Comparing methods with experiment: lattice constant c

### TiAg (P4/nmm)
| source | value | notes |
|---|---|---|
| DFT (PBEsol) | 6.292 Å | calculated |
| DFT-LDA | 7.937 Å | calculated |
| expt. | 8.15 Å | γCuTi type (B11), converted to the accepted unit cell |

### KLiSe (P4/nmm)
| source | value | notes |
|---|---|---|
| r2SCAN meta-GGA | 7.215 Å | calculated |
| DFT (PBEsol) | 7.187 Å | calculated |
| expt. | 7.241 Å | Guinier X-ray powder diffraction |

### hexagonal CsFeF3 (P63/mmc)
| source | value | notes |
|---|---|---|
| PBE+U | 14.82 Å | calculated |
| expt. | 14.885 Å | hexagonal, 298 K, X-ray powder diffraction |
| expt. | 14.87 Å | diffraction |
| expt. | 14.855 Å | hexagonal perovskite |
| expt. | 14.86 Å | 6H, X-ray diffraction |

### Ni6BSi2 (P-62m)
| source | value | notes |
|---|---|---|
| DFT (PBE) | 2.857 Å | calculated |
| DFT (PBEsol) | 2.806 Å | calculated |
| r2SCAN meta-GGA | 2.807 Å | calculated |
| expt. | 2.875 Å | Fe2P type (C22) |

### Pd13Tl9 (P-3m1)
| source | value | notes |
|---|---|---|
| r2SCAN meta-GGA | 5.713 Å | calculated |
| expt. | 5.623 Å | diffraction |

### colquiriite-type LiCaFeF6
| source | value | notes |
|---|---|---|
| PBE+U | 9.906 Å | calculated |
| expt. | 9.76 Å | powder X-ray diffraction |

### YFe5 (P6/mmm)
| source | value | notes |
|---|---|---|
| DFT (PBEsol) | 3.884 Å | calculated |
| expt. | 4.06 Å | diffraction |

### NaBeAs (P63/mmc)
| source | value | notes |
|---|---|---|
| DFT (PBEsol) | 8.853 Å | calculated |
| DFT (PBE) | 9.015 Å | calculated |
| r2SCAN meta-GGA | 8.888 Å | calculated |
| expt. | 8.948 Å | single crystal, powder and single-crystal diffraction |

### Sr2CuGaO3S (P4/nmm)
| source | value | notes |
|---|---|---|
| HSE06 hybrid DFT | 15.79 Å | calculated |
| r2SCAN meta-GGA | 15.75 Å | calculated |
| expt. | 15.749 Å | powder XRD |

### ThCr2Si2-type NdCo2P2
| source | value | notes |
|---|---|---|
| DFT (PBEsol) | 9.742 Å | calculated |
| expt. | 9.628 Å | 2 K, neutron powder diffraction |
| expt. | 9.687 Å | 295 K, powder X-ray diffraction |

### hexagonal MgB2
| source | value | notes |
|---|---|---|
| HSE06 hybrid DFT | 3.479 Å | calculated |
| DFT-LDA | 3.455 Å | calculated |
| DFT (PBE) | 3.516 Å | calculated |
| expt. | 3.521 Å | hexagonal |

### Rb2Hg7 (P-3m1)
| source | value | notes |
|---|---|---|
| DFT (PBEsol) | 6.458 Å | calculated |
| expt. | 6.577 Å | Rietveld refinement of powder diffraction data |

### AuB2 (P6/mmm)
| source | value | notes |
|---|---|---|
| r2SCAN meta-GGA | 4.253 Å | calculated |
| expt. | 3.52 Å | diffraction |

### Li2SrSiO4 (P3121)
| source | value | notes |
|---|---|---|
| DFT (PBEsol) | 12.42 Å | calculated |
| expt. | 12.457 Å | - |

### CaZn5 (P6/mmm)
| source | value | notes |
|---|---|---|
| DFT (PBE) | 4.222 Å | calculated |
| DFT (PBEsol) | 4.146 Å | calculated |
| expt. | 4.183 Å | - |
| expt. | 4.22 Å | Zn5Ca type |
| expt. | 4.191 Å | CaZn5 type |
| expt. | 4.199 Å | CaCu5 type |

### Cs2PdI2Br4 (I4/mmm)
| source | value | notes |
|---|---|---|
| r2SCAN meta-GGA | 9.028 Å | calculated |
| expt. | 9.085 Å | - |